Calculated properties

## Y4FeRuCo2 (Pm), +1.5% biaxial strain in the (010) plane
PBEsol results
first-shell Fe bond distance (max.): 2.190 angstrom
lattice strain perpendicular to the (010) planes: -1.376 %

## wurtzite-kesterite copper zinc silicon sulfide, -1.5% biaxial strain parallel to (001)
HSE06 results
calculated band-gap energy: 3.18 eV
experiment: unstrained Cu2ZnSiS4 (wurtz-stannite, Pmn21): band gap = 2.97 eV (300 K, indirect)

## AgCd2AlTe4 (I-42m, tetragonal)
LDA results
volume per atom: 30.9 Å³/atom

## Ag3SO4F (P-43m, cubic), (001) plane strained biaxially by -3.6%, remaining dimensions unchanged
LDA results
hole effective mass (harmonic mean over directions): 1.211 m_e
elastic strain energy: 23.58 meV per atom
average in-plane stress (tensile positive): -9.046 GPa

## Ag2Cd3Sn (C2/m, monoclinic)
optB88-vdW results
DOS within ~0.2 eV of E_F: 0.329 states/eV per atom

## Sc3GaO6 (R3, rhombohedral)
PBEsol results
volume per atom: 11.1 Å³/atom

## rutile magnesium fluoride, +1% biaxial strain parallel to (110)
CHGNet 0.3.0 (machine-learned potential) results
volume per atom: 11.5 Å³/atom
experiment: unstrained MgF2 (P42/mnm): volume = 10.73 Å³/atom (diffraction)

## HfZrCo2Cu2Zn2 (P-4m2)
PBEsol+DMFT results
calculated band-gap energy: 0.00 eV

## SnSi7C8 (R3m)
PET-MAD-S 1.6 (machine-learned potential) results
volume per atom: 11.1 Å³/atom

## USbS (P4/nmm, tetragonal)
rVV10+SOC results
magnetic moment per atom: 0.73 μ_B/atom

## Ba3In2As2P2 (Cm, monoclinic), -0.75% biaxial strain parallel to (001)
r²SCAN results
elastic strain energy: 1.024 meV per atom
average in-plane stress (tensile positive): -0.614 GPa

## beta-Li3TaO4 (C2/c)
r²SCAN results
smallest first-neighbour distance of oxygen: 1.888 angstrom
first-shell O bond distance (max.): 2.228 angstrom